{"formula": "Al1 As1 Ga2 In1 P3", "sg": "#8", "xc": "GFN1-xTB (tight binding)", "volume [Å3/atom]": 23}
{"formula": "Br1 F2 K1 Pb1(100) surface", "sg": "#63", "case": "8.9 Å thick layer", "xc": "HSE06", "E_vac − E_VBM [eV]": 6.9}
{"formula": "As3 Rb1 Zn4", "sg": "#123", "case": "neutral As-site vacancy (VAs) (8-fold site), supercell size: 32 atoms, reference: pure elements", "xc": "r2SCAN", "defect formation enthalpy ΔHf [eV]": 2.0}
{"formula": "Co5 Cu1 Ga4(110) surface", "sg": "#123", "case": "8.0 Å thick layer", "xc": "r2SCAN", "electronic DOS in a window of about ±0.2 eV centered on the Fermi energy [states/eV per atom]": 0.500, "electron spin polarization in an energy window around EF [%]": -21.21, "maximum local spin moment [μ_B]": 1.846}
{"formula": "Hf1 Ni4 Zr1", "sg": "#216", "case": "neutral Zr-site vacancy (VZr), supercell of 24 atoms", "xc": "r2SCAN", "mean radial displacement of the defect's first coordination shell (positive outward) [angstrom]": -0.074, "maximum change in position of a host atom [angstrom]": 0.534}
{"formula": "C2 Hf3 N2 Zr1", "sg": "#99", "case": "neutral Hf-site vacancy (VHf) (site 1 of 3), supercell of 32 atoms", "xc": "r2SCAN", "mean radial displacement of the defect's first coordination shell (positive outward) [angstrom]": 0.083, "maximum change in position of a host atom [angstrom]": 0.130}
{"formula": "In2SnO5", "sg": "Cmcm", "xc": "PBEsol", "polycrystalline transverse sound velocity [km/s]": 2.841, "θD^el [K]": 392.6}
{"formula": "Ge1 La3 N1(100) surface", "sg": "#127", "case": "10.5 Å thick layer", "xc": "PET-OMat-S (machine-learned potential)", "E_surf [J m-2]": 0.5}
{"formula": "Ba1 Ir2(001) surface", "sg": "#212", "case": "8.4 Å thick layer", "xc": "r2SCAN", "work function [eV]": 3.3}
{"formula": "chlorargyrite (AgCl)", "case": "Pt substitutional on Ag (PtAg), on 1 of 16 sublattice sites", "xc": "HISS", "remark": "doubtful", "calculated largest gap near EF [eV]": 1.537, "measured": "undoped AgCl (Fm-3m): band gap = 3.25 eV"}
{"formula": "YSc2O4", "sg": "Cmcm", "case": "N substituting for O (next to 2 Sc and 2 Y), 1 in 24", "xc": "HSE12", "electronic DOS in a window of about ±0.4 eV centered on the Fermi energy [states/eV per atom]": 0.092}
{"formula": "Cu4 Pd5 W1", "sg": "#123", "case": "neutral W-site vacancy (VW), supercell size: 40 atoms, reference: pure elements", "xc": "PBEsol", "defect formation enthalpy ΔHf [eV]": 2.1}
{"formula": "Ba5 Cr1 N5", "sg": "#12", "xc": "r2SCAN", "length of lattice vector a [angstrom]": 10.59, "unit-cell parameter b [angstrom]": 11.73, "lattice parameter c [angstrom]": 9.462}
{"formula": "La2AgSi", "sg": "P21/m", "case": "neutral Si interstitial, 32-atom cell", "xc": "PBEsol", "electronic DOS in a window of about ±0.4 eV centered on the Fermi energy [states/eV per atom]": 0.914}
{"formula": "Cd1 Se2 Te3 Zn4", "sg": "#8", "xc": "r2SCAN", "length of lattice vector a [angstrom]": 7.365, "unit-cell parameter b [angstrom]": 4.253, "lattice parameter c [angstrom]": 17.66}
{"formula": "Ac1 H1 O1", "sg": "#166", "case": "P substitutional on O (PO), on 1 of 8 sublattice sites", "xc": "HSE06", "remark": "doubtful: differences from other cells or methods may come from unequal k-meshes, smearings or other settings", "maximum local spin moment [μ_B]": 0.335}